DFT results

r²SCAN+rVV10 predicts that the Hg<sub>2</sub>In<sub>2</sub>S (12-35) surface (R-3m, no. 166) has a surface energy γ of 0.5 J/m2. r2SCAN predicts that TbNiBi (F-43m) has a volume per atom of 22 Å^3/atom. r2SCAN predicts that InAl2N3 (Cmc21) has a ρ<sub>calc</sub> of 4.89 g/cm3, an energy above the convex hull of competing phases of 42 meV/atom and a cohesive energy of the solid of 5.07 eV/atom. DD-RSH-CAM with spin-orbit coupling predicts that Mg<sub>3</sub>ZnTe<sub>4</sub> (P-43m, no. 215) has a calculated E<sub>g</sub>^dir − E<sub>g</sub> (DD-RSH-CAM) of 0.00 eV. r2SCAN gives the Zr<sub>4</sub>CN<sub>3</sub> (01-15) surface (R-3m, no. 166) a work function of 3.0 eV. r²SCAN+rVV10 predicts that ZnMn3Te4 (P-43m) has a bulk modulus of 44 GPa. HSE06, as a correction to r²SCAN gives the (010) surface of Sm2O3 (C2/m) (remark: 4f levels left out) a HSE06 ionisation potential (IP) of 5.43 eV and an EA (HSE06) of 0.17 eV. the study of a defect (r²SCAN, against HSE06's band edges) gives Mg<sub>Bi</sub> in Bi<sub>2</sub>O<sub>2</sub>Te (I4/mmm, no. 139) a defect formation energy for a midgap Fermi level, minimized over the allowed atomic chemical potentials of 1.03 eV. r²SCAN+D4 predicts that Pt<sub>3</sub>GeC<sub>32</sub>S<sub>16</sub>F<sub>48</sub> (P-1, no. 2) has a calculated energy band gap of 0.7 eV. r2SCAN predicts that ThFe<sub>4</sub>Co (P-6m2, no. 187) has a ρ<sub>calc</sub> of 9.40 g/cm3, an energy above the convex hull of competing phases of 65 meV/atom, a cohesive energy of the solid of 4.91 eV/atom and a DOS at E<sub>F</sub> of 0.62 per eV per atom. r2SCAN gives MgZr<sub>5</sub>Al<sub>3</sub> (P6<sub>3</sub>/mcm, no. 193) a volume per atom of 20 Å^3/atom. r²SCAN, initial state alone gives Sr<sub>4</sub>AlTi<sub>2</sub>NbO<sub>12</sub> (I4/mmm, no. 139) (element: O) a mean O 1s core-electron binding energy (CEBE) neglecting final-state effects of 526.59 eV and a span of 1s core-level energies over all oxygen sites without final-state effects of 0.19 eV. r2SCAN gives Si2BAs (R3m) a ρ<sub>calc</sub> of 3.48 g/cm3 and a cohesive energy of the solid of 4.52 eV/atom. r²SCAN+rVV10 predicts that Cu3Au-type La<sub>3</sub>In has a Wulff shape elongation of 1, an equilibrium crystal shape (ECS) flatness of 1, a fraction of the Wulff shape covered by the predominant {hkl} family of 55 %, a weighted surface energy γ̄ (Wulff shape) of 0.952 J/m2, a formation energy E<sub>f</sub> of 5 nm NPs of -0.148 eV/atom and a sphericity (Wulff construction) of 0.93. HSE06 gives KSrBiHfO<sub>6</sub> (F-43m, no. 216) an E<sub>form</sub> of -2.2 eV/atom. rev-vdW-DF2 gives Pt<sub>11</sub>AsS<sub>24</sub> (R-3, no. 148) a net spin moment of 0.0 Bohr magnetons per atom. r2SCAN gives the (110) surface of La20Ag3CuS32 (I-4) (remark: perhaps lowered by a distortion) a surface energy γ of 0.6 J/m2. r²SCAN+U predicts that Ba<sub>15</sub>Cu<sub>8</sub>SnO<sub>24</sub> (C2, no. 5) has a ρ<sub>calc</sub> of 6.26 g/cm3 and an energy above the convex hull of competing phases of 81 meV/atom. r²SCAN+rVV10 predicts that Ag<sub>2</sub>HgSnSe<sub>4</sub> (I-4, no. 82) (nonmagnetic calculation) has a ρ<sub>calc</sub> of 6.36 g/cm3, a cohesive energy of the solid of 2.92 eV/atom and a DOS at E<sub>F</sub> of 0.003 per eV per atom. Experimentally, Ag2HgSnSe4 (orthorhombic, Pmn21) has a density of 6.523 g/cm³ (calculated from X-ray data). r²SCAN+rVV10 gives pyrochlore Lu<sub>2</sub>Ge<sub>2</sub>O<sub>7</sub> a volume per atom of 11 Å^3/atom. As measured, Lu2Ge2O7 (P41212) has a volume of 12.43 Å³/atom (diffraction). r2SCAN predicts that the Ta<sub>4</sub>VSi<sub>3</sub> (100) surface (I4/mcm, no. 140) has a surface energy γ of 2.8 J/m2. r2SCAN predicts that Ca<sub>7</sub>ZnHf<sub>12</sub>O<sub>32</sub> (Cm, no. 8) has a ρ<sub>calc</sub> of 6.82 g/cm3, an energy above the convex hull of competing phases of 86 meV/atom and a cohesive energy of the solid of 7.06 eV/atom. r2SCAN gives the (111) surface of Ca16CoSi7O32 (P1) a surface energy γ of 0.9 J/m2. r2SCAN predicts that neutral V<sub>O</sub> in orthorhombic LaRhO<sub>3</sub> (oxygen chemical potential at its upper limit) has a formation enthalpy of 3.7 eV. r2SCAN gives the (100) surface of theta-CuGa2 (P4/mmm) a work function of 4.4 eV. r²SCAN, quasi-harmonic to first order predicts that olivine-type Cd<sub>2</sub>GeO<sub>4</sub> has a r²SCAN orientation-averaged coefficient of linear thermal expansion at 300 K of 7.9 10⁻⁶/K, a linear thermal expansivity α averaged from 300 K to 1000 K using the r2SCAN meta-GGA of 9.0 10⁻⁶/K, a mode-averaged Grüneisen parameter at 300 K calculated with the r²SCAN functional of 1.11 and an isochoric temperature derivative of pressure at 300 K from r2SCAN of 2.64 MPa/K. r2SCAN predicts that the GeMo<sub>2</sub>O<sub>8</sub> (011) surface (P2/c, no. 13) has a surface energy γ of 0.2 J/m2. HSE06 predicts that BiScS<sub>3</sub> (R3c, no. 161) has a calculated energy band gap of 2.4 eV. r2SCAN gives Gd<sub>3</sub>CuO<sub>6</sub> (Cmc2<sub>1</sub>, no. 36) a ρ<sub>calc</sub> of 7.61 g/cm3, an energy above the convex hull of competing phases of 75 meV/atom and a cohesive energy of the solid of 6.21 eV/atom. r2SCAN gives the (10-11) surface of In(OH)3 (R-3) a surface energy γ of 0.8 J/m2. PBEsol predicts that HoRuGa<sub>3</sub> (Pm-3m, no. 221) has a modulus of rigidity (G) of 67 GPa and a Young's modulus E of 170 GPa. r²SCAN+rVV10 predicts that Rb<sub>2</sub>WO<sub>4</sub> (C2/m, no. 12) has a calculated energy band gap of 5.2 eV.